Simulation summary

| compound | space group | case | measured | theory | remark | result |
|---|---|---|---|---|---|---|
| LiBiS2 | Amm2 | - | - | PBEsol | - | V/N 22.0 Å^3/atom |
| LiInO2 (lithium indate) | P4/mmm | at p = 5 GPa | LiInO2 (tetragonal, I41/amd) at ambient pressure: band gap = 4.0 eV (powder, UV-vis diffuse reflectance) | rev-vdW-DF2 | - | calculated energy band gap 0.00 eV |
| 2H-elemental silicon | - | ε_[1-100] = +2.4%, uniaxial | unstrained Si (4-layer polytype, P63/mmc): highest zone-centre phonon = 516 cm⁻¹ (powder, Raman at room temperature) | PBE | without LO-TO splitting | highest optical phonon frequency at Γ 494 cm⁻¹ |
| FeB-type YNi | Pnma | - | - | MACE-MPA-0 (machine-learned potential) | - | formation energy -0.43 eV atom⁻¹ |
| LuAgSe2 | P212121 | - | - | PBEsol | - | V/N 22.9 Å^3/atom |
| FeB-type titanium monosilicide | - | (001) in-plane biaxial strain of +2.4% | - | PET-OMat-S (machine-learned potential) | - | strain energy 15.72 meV/atom; average in-plane normal stress (+ tensile, − compressive) 6.736 GPa |
| ZnCdSn2O6 | R3 | at p = 10 GPa | - | LDA | - | V/N 11.2 Å^3/atom |
| Ti2N2ClBr | Pmm2 | (001) in-plane biaxial strain of +0.75% | - | HSE06 | - | calculated smallest direct gap 1.500 eV |
| HgS (mercury(II) sulfide) | P3221 | - | band gap = 2.1 eV (red form) | PBE0 | - | calculated smallest direct gap 3.547 eV |
| KO3Br | R3m | (0001) in-plane biaxial strain of -3% | - | PBE | doubtful | electron effective mass 0.97 m₀ |
| SrCaZr2O6 | P4/mmm | - | - | PBEsol | - | V/N 14.0 Å^3/atom |
| MgHgW2O8 | P2 | - | - | PBE | doubtful | hole eff. mass (directional harmonic avg.) 2.353 m₀ |